1. SiCoGe in Pnma, no. 62: MACE-MPA-0 (machine-learned potential) (remark: without LO-TO splitting) highest Γ-point phonon frequency 347 cm⁻¹
2. GeBi2Se2Te2 in R-3m, no. 166: DFT-LDA DOS near E_F (about ±0.2 eV) 0.380 states/eV per atom
3. YCrO3 (yttrium orthochromite) in Pnma, no. 62, +0.8% uniaxial strain along [100]: GGA-PBEsol (remark: not the ground state) net magnetization 0.60 μB/atom
4. V8CrMo3 in C2/m, no. 12, +1.5% biaxial strain in the (100) plane, other dimensions held: SCAN+rVV10 DOS near E_F (about ±0.4 eV) 1.187 states/eV per atom
5. Ti3VAl2N2 in P-3m1: PET-OMat-S (machine-learned potential) heat of formation -1.11 eV per atom
6. HfVPt2S8 in P2/m: rMS-RPBEl (remark: doubtful: it includes the strain energy of another functional's geometry) heat of formation -0.59 eV per atom
7. RbCdCl2Br in P4/mmm, no. 123: PET-OMAD-S+D3(BJ) (machine-learned potential) c44 9.51 GPa, ν_H 0.316, speed of sound (longitudinal, polycrystalline) 3.676 km/s, speed of sound (shear waves, polycrystal) 1.908 km/s, Debye temperature Θ_D from the average sound velocity 208.7 K
8. Co2PtMn in Pmmm, no. 47: r²SCAN heat of formation -0.03 eV per atom
9. In2Al3N5 in C2/m, +2% biaxial strain in the (001) plane, other dimensions held: HSE theoretical electronic band gap 3.03 eV
10. C7H4Cl2O in P21, no. 4, +3% biaxial strain in the (001) plane: r2SCAN+D4 (remark: doubtful: the result may have an error that comes from the set-up or the analysis) average electron effective mass 4.73 m_e
11. NiCu in Pm-3m, no. 221, on the lattice of IrCu: HSE DOS near E_F (about ±0.2 eV) 0.648 states/eV per atom, spin polarization near E_F -62.65 %, largest on-site spin moment 0.955 μB
12. Hf2TiS4Se2 in P3m1, no. 156: HSE06+D3 theoretical electronic band gap 0.73 eV
13. WMn2Al in P4/mmm, no. 123: GGA-PBEsol crystal density 10.60 g/cm³, mean distance to the closest neighbouring atom 2.531 Å, a-axis lattice constant 2.954 Å, c-axis length 5.754 Å, Al-site bond length averaged over the 14 nearest neighbours 2.710 Å
14. Sc3RuIr2Al3 in P-62m, -1.2% uniaxial strain along [0001]: LAK (remark: doubtful) DOS near E_F (about ±0.2 eV) 0.729 states/eV per atom
15. Mn2FePtPd2 in P4mm, no. 99: MACE-MPA-0 (machine-learned potential) (remark: not the ground state) heat of formation -0.20 eV per atom
16. Sr2HfPtO6 in Fm-3m, at 2.5 GPa: WC volume 12.8 A^3/atom
17. rutile tin(IV) oxide in P42/mnm, no. 136, -2.25% biaxial strain in the (100) plane, other dimensions held: HSEsol theoretical minimum vertical band gap 3.387 eV; vs experiment: unstrained SnO2 (P42/mnm): band gap = 3.62 eV (300 K)
18. Nb2ZrSeTe5 in P3m1, no. 156, +1.2% biaxial strain in the (0001) plane: MGGAC theoretical electronic band gap 0.00 eV
19. Ta7Pt6 in R-3m, no. 166, -1.5% uniaxial strain along [11-20]: HSE DOS near E_F (about ±0.4 eV) 0.495 states/eV per atom
20. Y4PtGa3 in Imm2, no. 44, at 1 GPa: HSE DOS near E_F (about ±0.2 eV) 0.448 states/eV per atom
21. LiSr2AuO4 in P4/mmm, no. 123, +2% biaxial strain in the (001) plane: SevenNet-0 (machine-learned potential) strain energy 8.985 meV/atom, avg. in-plane stress (+ = tension) 4.881 GPa
22. CsGeO6I in P312: HSE average electron effective mass 0.56 m_e
23. GeSi4C5 in Cm, no. 8: rev-vdW-DF2 (remark: doubtful: it includes the strain energy of another functional's geometry) heat of formation -0.18 eV per atom
24. Ti3VMoN5 in R3m, no. 160: r²SCAN volume 9.4 A^3/atom
25. Mg4YSe5 in I4/mmm: GGA-PBEsol volume 21.2 A^3/atom
26. BaHfSb2O8 in C2/m, no. 12, +1.5% biaxial strain in the (001) plane: GLLB-SC theoretical electronic band gap 5.35 eV
27. CoAgAu5 in R3m, no. 160, spins alternating (0001) planes: r²SCAN volume 16.8 A^3/atom
28. LaTlS2 in R-3m, no. 166, on the lattice of ErTlS2: r²SCAN theoretical electronic band gap 1.75 eV
29. TiCo5 in Cm, no. 8: GGA-PBEsol DOS near E_F (about ±0.2 eV) 0.968 states/eV per atom, spin polarization near E_F -28.43 %, isotropic shear modulus μ (Hill approximation) 87.97 GPa, Hill Young's modulus E_H 232.7 GPa, largest on-site spin moment 1.271 μB, ν_H 0.322
30. BaNi2Si in P63/mmc, no. 194: HISS DOS near E_F (about ±0.2 eV) 0.566 states/eV per atom
31. Ag3AlGa2S6 in P31m, no. 157, P31m order with 67% unlike pairs: HSE photon energy at which the absorption coefficient reaches 10 μm⁻¹ 3.096 eV, reflectivity R(λ = 589 nm) 23.27 %, real refractive index (589 nm) 2.864, Im(ñ) at 589 nm 0.000, real refractive index (193 nm) 2.527, Im(ñ) at 193 nm 1.783
32. 3R-moly disulfide in R3m, no. 160, +4.5% shear strain between [11-20] and [0001]: rev-vdW-DF2 hole conductivity effective mass (directional harmonic mean) 0.749 m_e, strain energy 2.015 meV/atom, σ_shear 0.792 GPa; vs experiment: unstrained MoS2 (2H, P63/mmc): hole mass = 0.8 m_e (in the basal plane, 20 K, ARPES)